Simulation summary

formula	space group	case	theory	remark	result	experiment
orthorhombic MgPb(001) surface	Pmma, orthorhombic	16.0 Å thick film	DFT-PBE	doubtful: it includes the strain energy of another functional's geometry	surface energy 0.38 J/m2	-
Bi2Sb2SeTe2S3	-	two-dimensional crystal	DFT-PBE	-	ionization energy 5.36 eV	-
3R-TaSe2	-	two-dimensional crystal, number of layers: 4	DFT-PBEsol	-	work function 5.50 eV	TaSe2 (P63/mmc): work function = 5.5 eV (film, 4 layers, in-situ ultraviolet photoemission)
rhombohedral CoAg(11-20) surface	R-3m, rhombohedral	5.4 Å thick film	DFT-PBE	-	surface energy 1.10 J/m2	-
rhombohedral TiAl3O6	R3, rhombohedral	-	MACE-MPA-0 (machine-learned potential)	-	volume 9.2 Å³/atom	-
Cd5Se4Te	I-4m2	-	MACE-MPA-0 (machine-learned potential)	-	volume 31.5 Å³/atom	-
cubic Cs2GeCl6(111) surface	Fm-3m, cubic	17.1 Å thick film	DFT (LDA)	-	surface energy 0.13 J/m2	-
monoclinic Sn3GeS8	P2/m, monoclinic	two-dimensional crystal, number of layers: 2	PBE0@PBE	-	electron affinity 4.85 eV	-
monoclinic Hf2ZrCN2	Pm, monoclinic	-	DFT (r2SCAN)	-	mean distance from Hf to its 6 nearest neighbours 2.288 Å; mean distance from Zr to its 6 nearest neighbours 2.296 Å	-
CsCl-type CoFe(110) surface	-	4.0 Å thick film	DFT-PBE	-	surface energy 2.27 J/m2	-
tetragonal HfZr3O8	I-42m, tetragonal	-	DFT (r2SCAN)	-	mean electron effective mass 0.84 m_e	-
trigonal ScInGaN3(11-20) surface	P3m1, trigonal	6.3 Å thick film	DFT (r2SCAN)	-	ionization energy 4.62 eV	-
Zn2SSe	P3m1	(11-20) surface, 3.9 Å film	DFT-PBE	-	electron affinity 3.25 eV	-
Pt2SSe3	Cm	sheet, 2 layers	DFT (LDA)	-	cleavage energy 0.49 J/m2	-
monoclinic YLuTaNbO8	P2, monoclinic	-	DFT (r2SCAN)	-	volume 12.1 Å³/atom	-
NbMn	-	film with its surfaces parallel to the (010) planes, ~11 Å thick ({110} of the parent cubic lattice), outermost Mn replaced by V	DFT (LDA)	-	density of states within about 0.2 eV of the Fermi level 1.171 states/eV per atom; spin polarisation near the Fermi level 15.95 %; largest spin moment on one atom 1.451 μB	-